Computed values

BaIn2KNb4O12 (space group R-3m, no. 166), (01-18) surface plane / DFT-r2SCAN / surface energy: 0.76 J/m2
Au6CdY2 (space group I4/mmm, no. 139), wavelength: 633, thickness: 10 / DFT-r2SCAN / yellowness b*: 9 / chroma C*: 9 / share of sunlight that a flat surface absorbs: 35 % / transmittance of daylight through a film 10 nm thick: 32 % / width of the hyperbolic range of photon energy: 0.00 eV / contrast of the reflectance between polarisations at 633 nm: 16 points
Ge3I2Se2 (space group R-3m, no. 166), (0001) surface plane / r2SCAN+rVV10 / ionization energy: 5.16 eV
B2BeRe2 (space group P4/mbm, no. 127), (100) surface plane / DFT-r2SCAN / work function: 4.83 eV
S2W (space group P63/mmc, no. 194) / HSE06+D3, of the electrons alone, at long wavelengths / birefringence: 1.116 / refractive index: 3.298; vs measured: size of the birefringence 1.31 (roughly, optically negative, for light of 1,550 nm, by spectroscopic ellipsometry, on exfoliated multilayer flakes), refractive index 2.44 (layered, uniaxial, at 1550 nm, along c, spectroscopic ellipsometry)
Cu3Re6S5Se3Te3Tl (space group R3c, no. 161) / DFT-r2SCAN / energy of formation: -0.38 eV/atom
FN3Ti3 (space group P4/mmm, no. 123), double counting: following, bands: r2scan, kelvin: 600, wavelength: 633 / r2SCAN+DMFT at 600 K with no U on the anions / paramagnet's gap in DMFT's optics: 0.0 eV / reflectance at 633 nm by DMFT: 51 % / absorption coefficient at 633 nm by DMFT: 35.8 per μm / weight of the conductivity under 0.5 eV by DMFT, as a share of the bands': 92 % / solar absorptance of a metal's flat surface by DMFT: 46 % / daylight transmittance of a 10 nm film by DMFT: 79 %
CaN4Ti3 (space group R-3m, no. 166) / DFT-r2SCAN / net moment: 0.00 μB/atom
Sr3Ti3O8 (space group Pmma) / r2SCAN+DMFT at 600 K with no U on the anions, paramagnetic, from the conductivity under 0.5 eV / plasma energy of the conductivity under 0.5 eV by DMFT: 2.59 eV
Ge2Rh3Sn (space group P-62m, no. 189), spin polarisation off / DFT-r2SCAN / energy of formation: -0.48 eV/atom
NiO (space group Fm-3m), temperature: 300, grain: 20 / DFT-HSE06 (remark: without scattering by spins) / lattice thermal conductivity in its best direction at 300 K by the Boltzmann equation in HSE06: 39.87 W/(m K) / mean lattice thermal conductivity with one isotope of each element at 300 K by the Boltzmann equation in HSE06: 41.31 W/(m K) / lattice thermal conductivity along a at 300 K by the Boltzmann equation in HSE06: 39.87 W/(m K) / lattice thermal conductivity along b at 300 K by the Boltzmann equation in HSE06: 39.87 W/(m K) / lattice thermal conductivity along c at 300 K by the Boltzmann equation in HSE06: 39.87 W/(m K); vs measured: thermal conductivity 20 W/(m K) (ceramic, 300 K, 11.5% porosity), thermal conductivity 45 W/(m K) (298 K)
O3PdZn (space group C2/m, no. 12) / r2SCAN+rVV10 / energy of formation: -0.94 eV/atom
As10Be10Mn4Yb (space group C2/m, no. 12) / DFT-r2SCAN / shear modulus: 48 GPa / Young's modulus: 121 GPa
CN2Zn (space group R-3m, no. 166) / DFT-r2SCAN / energy of formation: -0.10 eV/atom
BaPd4Sb4 (space group Cmcm, no. 63) / DFT-r2SCAN / volume: 23.8 Å³/atom
Al2GeSb4Zn (space group I-4, no. 82), temperature: 300 / r2SCAN+rVV10 / lattice thermal conductivity along c at 300 K by the Boltzmann equation in r2SCAN: 25.16 W/(m K)